First-principles data

Crystal & Symmetry & Case & experimental value & Theory & Result \\
\hline
C₆H₈O₅ & P2/c & 3 GPa & C6H8O5 (P2/c): a = 13.487 Å (single crystal, 203 K, single-crystal X-ray diffraction, on the paper's own axes) & HSE06+D3 & lattice parameter a 13.00 Å; b 3.355 Å; unit-cell parameter c 16.43 Å; calculated density 1.899 g/cc; mean nearest-neighbour distance 1.088 Å; shortest bond length from C to its first coordination sphere 1.078 Å \\
ordered Hf₀.₅Ti₀.₅Br₃ & P-31m & (11-20) biaxial strain, ε = +3% & - & r²SCAN+D3(BJ) & lattice parameter a 6.803 Å; unit-cell parameter c 6.262 Å; calculated density 4.771 g/cc; mean nearest-neighbour distance 2.624 Å; out-of-plane strain ε_⊥ for the (11-20) orientation -1.181 % \\
zirconium trisulphide & P2₁/m & uniaxial [001] strain of -2.25% & ZrS3 (P21/m): a = 5.111, b = 3.618, c = 8.973 Å (powder XRD at room temperature, on the paper's own axes); unstrained ZrS3 (monoclinic, P21/m): density = 3.66 g/cm³ (298 K) & HSE06+D3 & lattice parameter a 5.131 Å; b 3.626 Å; unit-cell parameter c 8.956 Å; calculated density 3.757 g/cc; mean nearest-neighbour distance 2.319 Å; shortest bond length from Zr to its first coordination sphere 2.592 Å \\
RhSn4 & P3121 & +1% biaxial strain in the (11-20) plane & unstrained RhSn4 (P3121): a = 6.774, c = 8.614 Å (single crystal, single-crystal X-ray diffraction) & r2SCAN & lattice parameter a 6.872 Å; unit-cell parameter c 8.740 Å; calculated density 8.127 g/cc; mean nearest-neighbour distance 2.773 Å; shortest bond length from Sn to its first coordination sphere 2.739 Å; d_max from Sn to its first coordination shell 3.406 Å \\
C6 N6 O3 & P2₁/c & 4 GPa & C6 N6 O3 (P21/c): a = 13.639, b = 8.899, c = 6.925 Å (single crystal, 293 K, single-crystal diffraction, on the paper's own axes) & r²SCAN+D3(BJ) & lattice parameter a 12.82 Å; b 8.318 Å; unit-cell parameter c 6.086 Å; calculated density 2.094 g/cc; mean nearest-neighbour distance 1.270 Å; shortest bond length from N to its first coordination sphere 1.151 Å \\
germyl chloride & Cmc2₁ & 4 GPa & - & HSE06+D3 & lattice parameter a 6.497 Å; b 5.131 Å; unit-cell parameter c 7.746 Å; calculated density 2.858 g/cc; mean nearest-neighbour distance 1.645 Å; shortest bond length from Ge to its first coordination sphere 1.504 Å \\
Li10Zn4O9 & P42/nmc & - & - & HSE06 & lattice parameter a 9.686 Å; unit-cell parameter c 4.624 Å; calculated density 3.636 g/cc; mean nearest-neighbour distance 1.922 Å; shortest bond length from Zn to its first coordination sphere 1.974 Å; d_max from Zn to its first coordination shell 2.001 Å \\
Au1 Cu2 Mg1 & I-4m2 & - & - & r2SCAN & lattice parameter a 3.860 Å; unit-cell parameter c 7.725 Å; calculated density 10.05 g/cc; mean nearest-neighbour distance 2.729 Å \\
hcp krypton & P6₃/mmc & 1.5 GPa & Kr (solid, Fm-3m) at ambient pressure: density = 2.8 g/cm³ & HSE06+D3 & lattice parameter a 3.840 Å; unit-cell parameter c 6.290 Å; calculated density 3.465 g/cc; mean nearest-neighbour distance 3.840 Å; mean Kr-site bond distance (CN = 12) 3.844 Å \\
Br12 Cs4 Pb3 Sn1 & I4/m & - & - & HSE06 & lattice parameter a 11.67 Å; unit-cell parameter c 12.01 Å; calculated density 4.529 g/cc; mean nearest-neighbour distance 3.134 Å \\
ordered GeSe₀.₅Te₀.₅ & Cm & (001) biaxial strain, ε = +3% & - & HSE06 & lattice parameter a 7.769 Å; b 4.180 Å; unit-cell parameter c 6.876 Å; calculated density 5.549 g/cc; mean nearest-neighbour distance 2.656 Å; shortest bond length from Se to its first coordination sphere 2.579 Å \\
C₁₄H₂₄N₂NiO₁₅P₄ & C2/c & 2 GPa & - & rVV10 & lattice parameter a 18.66 Å; b 17.38 Å; unit-cell parameter c 6.964 Å; calculated density 2.037 g/cc; mean nearest-neighbour distance 1.181 Å; shortest bond length from O to its first coordination sphere 0.999 Å \\
PbZnSSe & R3m & at 1 GPa & - & r²SCAN+rVV10 & lattice parameter a 3.927 Å; unit-cell parameter c 71.64 Å; calculated density 5.991 g/cc; mean nearest-neighbour distance 2.522 Å; shortest bond length from Se to its first coordination sphere 2.398 Å; d_max from Se to its first coordination shell 2.802 Å \\
TiSe2 & R-3m & - & TiSe2 (hexagonal, P-3m1): density = 5.26 g/cm³ & r²SCAN+D3(BJ) & lattice parameter a 3.535 Å; unit-cell parameter c 18.68 Å; calculated density 5.071 g/cc; mean nearest-neighbour distance 2.547 Å; shortest bond length from Se to its first coordination sphere 2.547 Å; d_max from Se to its first coordination shell 2.547 Å \\
Cr5Ir & P4/mmm & at 2 GPa & - & PBEsol & lattice parameter a 2.810 Å; unit-cell parameter c 8.812 Å; calculated density 10.79 g/cc; mean nearest-neighbour distance 2.432 Å; shortest bond length from Cr to its first coordination sphere 2.391 Å; d_max from Cr to its first coordination shell 2.810 Å \\
Ag1 Sb3 Sr2 Zn2 & P6₃/mmc & 0.5 GPa & - & r2SCAN & lattice parameter a 4.635 Å; unit-cell parameter c 23.87 Å; calculated density 5.827 g/cc; mean nearest-neighbour distance 2.889 Å; mean Ag-site bond distance (CN = 3) 2.676 Å \\
C2 Se1 Sn1 Ta4 & P-6m2 & uniaxial [1-100] strain of +1.5% & - & r2SCAN & lattice parameter a 3.380 Å; unit-cell parameter c 12.55 Å; calculated density 12.74 g/cc; mean nearest-neighbour distance 2.364 Å; shortest bond length from C to its first coordination sphere 2.195 Å; d_max from C to its first coordination shell 2.225 Å \\
Ba3 Fe1 O9 Ta2 & P-3m1 & (0001) biaxial strain, ε = -3% & - & r2SCAN & lattice parameter a 5.601 Å; unit-cell parameter c 7.259 Å; calculated density 8.198 g/cc; mean nearest-neighbour distance 2.138 Å; shortest bond length from Ta to its first coordination sphere 1.929 Å; d_max from Ta to its first coordination shell 2.052 Å \\
La3 Mg3 Pd1 Pt2 & P-62m & - & - & r2SCAN & lattice parameter a 7.702 Å; unit-cell parameter c 4.140 Å; calculated density 7.700 g/cc; mean nearest-neighbour distance 2.926 Å \\
BaBiO3 & Pm-3m & at 2 GPa & BaBiO3 (orthorhombic) at ambient pressure: density = 7.88 g/cm³ & r2SCAN & lattice parameter a 4.351 Å; calculated density 7.946 g/cc; mean nearest-neighbour distance 2.356 Å; shortest bond length from O to its first coordination sphere 2.176 Å; d_max from O to its first coordination shell 2.176 Å; volumetric strain -1.574 % \\
germanium(IV) sulfide & P3₁21 & - & GeS2 (orthorhombic, Fdd2): density = 3.01 g/cm³ & r²SCAN+D3(BJ) & lattice parameter a 5.807 Å; unit-cell parameter c 6.969 Å; calculated density 3.348 g/cc; mean nearest-neighbour distance 2.225 Å; shortest interatomic distance involving Ge 2.225 Å \\
C8H20AuF6N4P & C2/m & at 1 GPa & C8H20AuF6N4P (C2/m): a = 12.255, b = 7.216, c = 8.599 Å (single crystal, 90 K, single-crystal X-ray diffraction, on the paper's own axes) & HSE06+D3 & lattice parameter a 12.12 Å; b 6.919 Å; unit-cell parameter c 8.420 Å; calculated density 2.444 g/cc; mean nearest-neighbour distance 1.219 Å; shortest bond length from Au to its first coordination sphere 2.047 Å \\
RaSb2O6 & P-31m & -1.5% biaxial strain in the (0001) plane & - & HSE06 & lattice parameter a 5.254 Å; unit-cell parameter c 6.060 Å; calculated density 6.481 g/cc; mean nearest-neighbour distance 2.072 Å; shortest bond length from Sb to its first coordination sphere 1.984 Å; d_max from Sb to its first coordination shell 1.984 Å \\
Al3 Cu1 Ni1 Pt1 & Pmm2 & 2.5 GPa & - & r2SCAN & lattice parameter a 4.172 Å; b 4.174 Å; unit-cell parameter c 5.388 Å; calculated density 7.048 g/cc; mean nearest-neighbour distance 2.447 Å; shortest bond length from Al to its first coordination sphere 2.459 Å \\
Nb1 S3 Se1 W1 & R3m & - & - & rev-vdW-DF2 & lattice parameter a 3.275 Å; unit-cell parameter c 36.90 Å; calculated density 6.567 g/cc; mean nearest-neighbour distance 2.467 Å \\
VMnFeGa & F-43m & - & - & PBEsol & lattice parameter a 5.686 Å; calculated density 8.363 g/cc; mean nearest-neighbour distance 2.462 Å; shortest bond length from Mn to its first coordination sphere 2.462 Å; d_max from Mn to its first coordination shell 2.462 Å \\
ordered Hf₀.₇₅Zr₀.₂₅O₂ & P-42m & - & - & PBEsol & lattice parameter a 5.036 Å; unit-cell parameter c 5.142 Å; calculated density 9.610 g/cc; mean nearest-neighbour distance 2.057 Å \\
C₁₈H₁₆N₄O₂ & P-1 & - & a = 5.416, b = 7.29, c = 10.426 Å (single crystal, 293 K, single-crystal X-ray diffraction, on the paper's own axes) & r²SCAN+D3(BJ) & lattice parameter a 5.269 Å; unit-cell parameter c 10.33 Å; calculated density 1.493 g/cc; mean nearest-neighbour distance 1.155 Å; shortest bond length from H to its first coordination sphere 1.081 Å; d_max from H to its first coordination shell 1.093 Å \\
Cd6 S1 Se1 Te4 & P3m1 & - & - & r2SCAN & lattice parameter a 4.515 Å; unit-cell parameter c 22.11 Å; calculated density 5.515 g/cc; mean nearest-neighbour distance 2.733 Å \\
Gd1 Ni1 Sb2 & P4/nmm & - & - & PBEsol & lattice parameter a 4.312 Å; unit-cell parameter c 9.339 Å; calculated density 8.790 g/cc; mean nearest-neighbour distance 2.801 Å \\
TiCoGe & Pnma & - & - & r2SCAN & lattice parameter a 6.204 Å; b 3.779 Å; unit-cell parameter c 6.953 Å; calculated density 7.312 g/cc; mean nearest-neighbour distance 2.437 Å \\
HfZr3Se6Te2 & P3m1 & - & - & r²SCAN+D3(BJ) & lattice parameter a 3.822 Å; unit-cell parameter c 25.37 Å; calculated density 6.112 g/cc; mean nearest-neighbour distance 2.717 Å; shortest bond length from Zr to its first coordination sphere 2.667 Å; d_max from Zr to its first coordination shell 2.905 Å \\